First-principles data

Calculations on an atomically thin sheet of Ge2HSn2 with PBE yield an electron affinity of 4.5 eV.
With r²SCAN+rVV10, we obtain for an Al3As2Sb(11-20) slab (No. 156) (6.2 Å thick film) an ionization energy of 5.4 eV.
Calculations on NaLi3V4O12 (C2) with PBEsol yield a volume of 13 Å³ per atom.
With PBE+rVV10L, we obtain for a Mg2O3Zn(10-10) slab (No. 164) (7.8 Å thick film) (remark: doubtful: it includes the strain energy of another functional's geometry) a surface energy of 2.8 J/m².
With SevenNet-0 (machine-learned potential), we obtain for CuO2Sn (No. 99) (remark: doubtful: it includes the strain energy of another functional's geometry) a formation energy of -0.9 eV per atom.
Calculations on O2Ti (No. 152) with PET-OMAD-S (machine-learned potential) yield a volume of 20 Å³ per atom. Experimentally, O2Ti (P42/mnm) has a volume of 10.41 Å³/atom (diffraction).
With PBEsol, we obtain for a neutral Au-on-Th antisite defect (Au(Th)) in AuTh (No. 63) (24 atoms per supercell) a density of states within about 0.4 eV of the Fermi level of 0.995 states/eV per atom.
With PBE+D3(BJ), we obtain for TiSSe (P63mc) a volume of 20 Å³ per atom.
With HSE06@PBE, we obtain for a Rh2O3(II)-type In2O3(010) slab (5.6 Å thick film) an electron affinity of 5.7 eV. Experimentally, In2O3 (Ia-3) has an electron affinity of 4.5 eV.
With PBE, we obtain for an atomically thin sheet of ordered Hf0.5Zr0.5STe0.25Se0.75 a mean distance to the nearest neighbour of 2.615 Å, a height between the outermost atoms of 3.530 Å, a lattice constant a of 7.513 Å, a lattice constant b of 12.97 Å, a mean distance from Se to its 3 nearest neighbours of 2.689 Å and a mean distance from Te to its 3 nearest neighbours of 2.914 Å.
Calculations on CoAg (P-6m2) with PBE yield a density of states within about 0.2 eV of the Fermi level of 0.985 states/eV per atom, a mean Fermi velocity of 3.411 10⁵ m/s, a spin polarisation near the Fermi level of -69.75 % and a largest spin moment on one atom of 1.843 μB.
With SCAN, we obtain for Al6As3NP2 (No. 157) (remark: doubtful) an electron effective mass of 0.20 electron masses.
With PBE+D3, we obtain for CdGeAs2 (Amm2) a density of states within about 0.4 eV of the Fermi level of 0.286 states/eV per atom.
With LDA, we obtain for Al3CuNi (No. 164) (remark: doubtful: it includes the strain energy of another functional's geometry) a formation energy of -0.4 eV per atom.
Calculations on RbKHgO2 (Cmcm) with MACE-MPA-0 (machine-learned potential) yield a shear modulus (Hill average) of 14.17 GPa, a Young's modulus (Hill average) of 36.72 GPa, a highest zone-centre vibration of the computed cell of 615.4 cm⁻¹, an energy of mixing from K2HgO2 and Rb2HgO2 in the I4/mmm structure of 6.132 meV/atom, a Poisson's ratio (Hill average) of 0.296 and a longitudinal speed of sound in a polycrystal of 3.164 km/s.
Calculations on Ag3Pd (No. 221) with PBEsol yield a density of 11.13 g/cm³, a mean distance to the nearest neighbour of 2.831 Å, a lattice constant a of 4.003 Å, a mean distance from Ag to its 12 nearest neighbours of 2.831 Å and a mean distance from Pd to its 12 nearest neighbours of 2.831 Å.
Calculations on the (111) surface of Co (Fm-3m) (10.2 Å film) with PBE yield a mean distance to the nearest neighbour of 2.458 Å, a distance between the film's outermost nuclei of 8.075 Å and a shortest distance between two atoms of 2.448 Å.
With PBEsol, we obtain for PbGe2Si9C12 (P3m1) an electron effective mass of 0.46 electron masses.
Calculations on ordered Mg0.75Zn0.25Te (No. 215) with RPBE yield a theoretical widest gap near the Fermi level of 1.903 eV and a theoretical gap between filled and empty levels of 1.903 eV.
With PBEsol, we obtain for a HgY(110) slab (No. 221) (7.8 Å thick film) (remark: doubtful) a density of states within about 0.2 eV of the Fermi level of 1.054 states/eV per atom.
Calculations on Co2Mn3Ni7 (No. 10) with PBEsol yield a density of states within about 0.4 eV of the Fermi level of 1.288 states/eV per atom, a spin polarisation near the Fermi level of 20.97 % and a largest spin moment on one atom of 2.728 μB.
With HSE06@PBE, we obtain for an ordered Ge0.5Si0.5O2(001) slab (No. 113) (5.6 Å thick film) a theoretical smallest direct gap of 5.161 eV.
With PBE, we obtain for a neutral Si vacancy (V(Si)) (4-fold site) in GeN4Si2 (No. 74) (56 atoms per supercell) (remark: doubtful: the moment doesn't fit the electron count, so bands are partly filled on this k-mesh) a theoretical widest gap near the Fermi level of 1.648 eV and a theoretical gap between filled and empty levels of 0.000 eV.
Calculations on an atomically thin sheet of ordered Hf0.5Zr0.5S2 (No. 12) (number of layers: 1) with PET-OMat-S (machine-learned potential) (remark: doubtful: it includes the strain energy of another functional's geometry) yield a formation energy of -1.6 eV per atom.
With HSE06@PBE, we obtain for the (11-20) surface of GaAlP2 (P3m1) (9.7 Å film) an electron affinity of 3.7 eV.
Calculations on a neutral C-on-Si antisite in ZrSiC2 (Pmc21) (32-atom cell, from the pure elements) with PBE yield a formation energy of 2.7 eV.
Calculations on Ge substituting for N (Ge(N)) in β-NOTa (site fraction 1/8) with PET-OMat-S+D3(BJ) (machine-learned potential) yield a substitution energy of 7.1 eV.
With r²SCAN+D3(BJ), we obtain for an AlInNSb(11-20) slab (No. 156) (9.7 Å thick film) (remark: doubtful: it includes the strain energy of another functional's geometry) a surface energy of 0.3 J/m².
With PET-OMAD-S+D3(BJ) (machine-learned potential), we obtain for the (11-20) surface of ferroelectric LiNbO3 (R3c) (5.2 Å film) a surface energy of 1.3 J/m².
With PBEsol, we obtain for Ge2O8SiZr (No. 10) a lattice constant a of 4.452 Å, a lattice constant b of 2.928 Å, a lattice constant c of 9.055 Å, a density of 5.523 g/cm³, a mean distance to the nearest neighbour of 1.874 Å and a mean distance from Zr to its 6 nearest neighbours of 2.059 Å.
Calculations on GeSi2 (No. 44) with PBEsol (remark: doubtful: the k-points may have missed a band edge, or a crossing of bands) yield a theoretical widest gap near the Fermi level of 0.515 eV and a theoretical gap between filled and empty levels of 0.515 eV.
With r2SCAN, we obtain for a monoclinic CoGe(110) slab (10.6 Å thick film) a work function of 4.8 eV.